DFT results

orthorhombic tantalum monoboride (space group No. 63), -0.8% biaxial strain in the (001) plane
functional: r2SCAN
volume: 11 Å³/atom
expt.: unstrained TaB (Cmcm): volume 11.21 Å³/atom (diffraction)

Ti3Mo2Al (space group P4/mmm)
functional: PET-OMat-S (machine-learned potential)
volume: 16 Å³/atom

orthorhombic GaAl4P5 (space group No. 44)
functional: PBEsol
volume: 20 Å³/atom

hR24-tungsten triboride
functional: WC
volume: 9 Å³/atom

half-Heusler LiAlGe
functional: LDA
volume: 17 Å³/atom
expt.: volume 17.81 Å³/atom (293 K, diffraction)

monoclinic Ca2HfTaSb4 (space group No. 10)
functional: PBEsol
volume: 26 Å³/atom

ε1-tricopper germanide (space group No. 59), -1.5% uniaxial strain along [001]
functional: MACE-MPA-0 (machine-learned potential)
volume: 13 Å³/atom

tetragonal Ag2CdSiSe4 (space group No. 121)
functional: HSEsol
volume: 25 Å³/atom